Simulation summary

## Zr2Sn [I4/mcm], (101) surface, 8.7 Å film
optB88-vdW results
work function: 3.4 eV

## monoclinic Cd2Sn2PSb3 [C2, #5]
DFT-PBEsol results
formation energy: 0.0 eV per atom

## monoclinic FeAsSe [P2_1/c, #14], (100) face, 10.7 Å thick film
HISS results
electron affinity: 4.3 eV

## Sc2C [R-3m], (10-11) surface, 14.1 Å film
DFT-r2SCAN results
mean distance to the nearest neighbour: 2.234 Å
distance between the film's outermost nuclei: 12.69 Å
shortest distance between two atoms: 2.153 Å

## trigonal Hf3NbAl2C2 [P3m1, #156]
WC results
density of states within about 0.4 eV of the Fermi level: 0.343 states/eV per atom

## orthorhombic TaRuSi [Pnma, #62]
DFT-PBEsol results
lowest optical phonon at the zone centre (negative if imaginary): 94.58 cm⁻¹

## orthorhombic Mo3ReS6Se2 [Imm2, #44]
HSE06+D3(BJ) results
density of states within about 0.4 eV of the Fermi level: 0.181 states/eV per atom

## cubic RuH [Fm-3m, #225], (110) face, 11.2 Å thick film
SevenNet-0 (machine-learned potential) results
surface energy: 0.0 J/m²

## trigonal MnFeGe [P31m, #157], silicon atom occupying a germanium lattice site (Si(Ge)) (next to 6 Fe and 3 Mn), 1 out of 9
DFT-HSE06 results
remark: doubtful: this method may have relaxed the cell to another structure than the given one
density of states within about 0.4 eV of the Fermi level: 0.333 states/eV per atom
spin polarisation near the Fermi level: -8.19 %
net spin moment of the cell: 52.91 μB
largest spin moment on one atom: 3.855 μB

## tetragonal Ga4NPAs2 [P-4m2, #115], neutral native nitrogen interstitial (N(i)), vs. pure elements, 32 atoms/cell
PET-OMat-S (machine-learned potential) results
formation energy: 0.5 eV

## monoclinic Ge5Si2C [Pm, #6], arsenic atom occupying a germanium lattice site (As(Ge)) (site 3 of 5), 1 out of 20
r²SCAN+SOC results
remark: doubtful: a missing or small moment may come from starting with too little spin, or none
density of states within about 0.4 eV of the Fermi level: 0.148 states/eV per atom

## Mn5FeCo4 [P4/mmm], (110) surface, 7.9 Å film
DFT-r2SCAN results
mean distance to the nearest neighbour: 2.437 Å
distance between the film's outermost nuclei: 6.280 Å
shortest distance between two atoms: 2.420 Å

## GdMn4Cu3O12 [Im-3], neutral Cu-on-Mn antisite, 40-atom cell
PBEsol+DMFT results
largest lasting moment of a d shell in the paramagnet: 2.931 μB
largest instantaneous moment of a d shell: 3.116 μB

## Hf2GeSb [P63/mmc], neutral Ge vacancy, 32-atom cell
DFT-r2SCAN results
mean outward shift of the defect site's first shell of neighbours: -0.029 Å
largest shift of a host atom: 0.060 Å

## AuCu2In4 [C2/m], (100) surface, 3.6 Å film
mBEEF results
density of states within about 0.2 eV of the Fermi level: 0.499 states/eV per atom

## monoclinic BaGaTaO5 [C2/c, #15], (010) face, 9.4 Å thick film
HSE12 results
calculated band gap: 3.1 eV

## orthorhombic Cd2GeAs4 [Pnma, #62], manganese atom occupying a cadmium lattice site (Mn(Cd)), 1 out of 8
DFT-PBEsol results
remark: doubtful: the moment doesn't fit the electron count, so bands are partly filled on this k-mesh
net spin moment of the cell: 4.889 μB
largest spin moment on one atom: 4.009 μB

## hexagonal VS [P-6m2, #187], neutral hydrogen interstitial (H(i)), 36-atom supercell
DFT-HSE06 results
density of states within about 0.4 eV of the Fermi level: 0.516 states/eV per atom

## Mn3Ga2Al2, film, in (100) orientation,, with a thickness of about 8 Å, orientation given in the ordered crystal's own axes
LDA+SOC results
work function: 4.5 eV

## orthorhombic Cd2SeTe [Pmn2_1, #31], (100) face, 4.5 Å thick film
DFT (LDA) results
calculated band gap: 2.1 eV

## rhombohedral Mg2Cd3STe4 [R3m, #160]
DFT-r2SCAN results
formation energy: -0.8 eV per atom

## cubic PdNiIn2 [Fm-3m, #225]
DFT-r2SCAN results
lattice constant a: 6.399 Å
density: 10.01 g/cm³
mean distance to the nearest neighbour: 2.771 Å
shortest distance between two atoms: 2.771 Å

## LaNbO4 [P2/c]
SevenNet-0 (machine-learned potential) results
volume: 14 Å³ per atom
lab value: LaNbO4 (C2/c): volume = 13.95 Å³/atom (diffraction)

## TaRu3, film, in (0001) orientation,, about 9 Å thick, with cobalt in place of the outermost ruthenium
DFT-PBEsol results
net magnetic moment: 0.4 μB per atom